Calculated properties

Ga2TeSe (P63mc); PBE+D3(BJ) (remark: without LO-TO splitting); highest optical phonon frequency at Γ 288 1/cm
Ni₄Pd (Immm); EAM (force field) (remark: without LO-TO splitting); highest optical phonon frequency at Γ 285 1/cm
VTiGeSi3 (C2); PET-MAD-S 1.6 (machine-learned potential) (remark: without LO-TO splitting); highest optical phonon frequency at Γ 436 1/cm
β-Si3N4 (P63/m), at 10 GPa; r2SCAN (remark: without LO-TO splitting); highest optical phonon frequency at Γ 1114 1/cm; vs experimental value: Si3N4 (P63/m) at ambient pressure: highest zone-centre phonon = 1047 cm⁻¹ (Raman)
B2 FeAl, (001) in-plane biaxial strain of +2.4%; MEAM (force field) (remark: without LO-TO splitting); highest optical phonon frequency at Γ 233 1/cm
ordered In₀.₅Ga₀.₅Se₀.₅Te₀.₅ (R3m), (0001) in-plane biaxial strain of -1%; LDA (remark: without LO-TO splitting); highest optical phonon frequency at Γ 257 1/cm
Ga₄C (R-3m); PBE (remark: without LO-TO splitting); highest optical phonon frequency at Γ 353 1/cm
AlN, (10-10) in-plane biaxial strain of -2.4%; PBEsol (remark: without LO-TO splitting); highest optical phonon frequency at Γ 740 1/cm; vs experimental value: AlN (F-43m): highest zone-centre phonon = 646 cm⁻¹ (film, infrared spectroscopic ellipsometry)
SiGe (I-4m2), -1.6% biaxial strain in the (001) plane; PBEsol (remark: without LO-TO splitting); highest optical phonon frequency at Γ 481 1/cm; vs experimental value: Si0.5Ge0.5 (diamond-type random alloy, Fd-3m): highest zone-centre phonon = 490 cm⁻¹ (film, 300 K, Raman scattering)
cubic BaF₂ (Fm-3m); r2SCAN (remark: without LO-TO splitting); highest optical phonon frequency at Γ 243 1/cm; vs experimental value: highest zone-centre phonon = 240.9 cm⁻¹ (fluorite, single crystal, 300 K, Raman spectroscopy)
AgSbCl₄ (P3m1); LDA (remark: without LO-TO splitting); highest optical phonon frequency at Γ 299 1/cm
RhAgCuAl (F-43m); SevenNet-0 (machine-learned potential) (remark: without LO-TO splitting); highest optical phonon frequency at Γ 229 1/cm
NiPd₂Zn (P4/mmm); PBEsol (remark: without LO-TO splitting); highest optical phonon frequency at Γ 242 1/cm
Fe₂RuCd (Fm-3m); SevenNet-l3i5 (machine-learned potential) (remark: without LO-TO splitting); highest optical phonon frequency at Γ 172 1/cm
alpha-alane (AlH₃), at p = 3 GPa; WC (remark: without LO-TO splitting); highest optical phonon frequency at Γ 1895 1/cm
La₄Y₂O₉ (R3), (0001) plane strained biaxially by +1%, remaining dimensions unchanged; MACE-MPA-0 (machine-learned potential) (remark: without LO-TO splitting); highest optical phonon frequency at Γ 493 1/cm
α-NaAlO₂, uniaxial strain ε = +1% along [1-100]; r2SCAN (remark: without LO-TO splitting); highest optical phonon frequency at Γ 677 1/cm
CdZn3S3Se (P3m1), +3% biaxial strain in the (0001) plane; PET-OMat-S (machine-learned potential) (remark: without LO-TO splitting); highest optical phonon frequency at Γ 313 1/cm
MgI₂, free-standing 2D crystal; r2SCAN (remark: without LO-TO splitting); highest optical phonon frequency at Γ 287 1/cm
AsNbO₄ (Cmmm); SevenNet-l3i5 (machine-learned potential) (remark: without LO-TO splitting); highest optical phonon frequency at Γ 671 1/cm
ZrS3 (P21/m), +2% biaxial strain in the (001) plane; GFN1-xTB (tight binding) (remark: doubtful: it relaxed to a cell whose proportions differ from the given one's by over 8%; without LO-TO splitting); highest optical phonon frequency at Γ 495 1/cm; vs experimental value: unstrained ZrS3 (ZrSe3 type, P21/m): highest zone-centre phonon = 530 cm⁻¹ (Ag mode, S-S pair stretch, Raman)
MoSeTe (R3m), (0001) in-plane biaxial strain of -2.4%; PBE+D3(BJ) (remark: without LO-TO splitting); highest optical phonon frequency at Γ 325 1/cm
HfO₂ (P-3m1); r2SCAN+rVV10 (remark: without LO-TO splitting); highest optical phonon frequency at Γ 569 1/cm; vs experimental value: HfO2 (P21/c): highest zone-centre phonon = 773 cm⁻¹ (Raman scattering)
PbGe (F-43m); PET-OMAD-S (machine-learned potential) (remark: without LO-TO splitting); highest optical phonon frequency at Γ 180 1/cm
NbSi₅C₃Ge₃ (P3m1); PET-OMat-S (machine-learned potential) (remark: without LO-TO splitting); highest optical phonon frequency at Γ 843 1/cm
Zn₂SiO₄ (I-42d); PBEsol (remark: without LO-TO splitting); highest optical phonon frequency at Γ 909 1/cm
Na₂Zn₂CSe (P4mm); PBEsol (remark: without LO-TO splitting); highest optical phonon frequency at Γ 485 1/cm
SbVC2, sheet, +2.4% biaxial strain in its plane; PET-MAD-S 1.6 (machine-learned potential) (remark: without LO-TO splitting); highest optical phonon frequency at Γ 738 1/cm
Zr₂CoRuNi₂Si₄ (C222); PET-OMat-S (machine-learned potential) (remark: without LO-TO splitting); highest optical phonon frequency at Γ 481 1/cm
Th5Sn3 (P63/mcm); PBEsol (remark: without LO-TO splitting); highest optical phonon frequency at Γ 157 1/cm
RuSi2 (Fm-3m); PET-OMat-S (machine-learned potential) (remark: without LO-TO splitting); highest optical phonon frequency at Γ 290 1/cm
PbZnTe₂ (P6₃mc); PET-OMat-S (machine-learned potential) (remark: without LO-TO splitting); highest optical phonon frequency at Γ 162 1/cm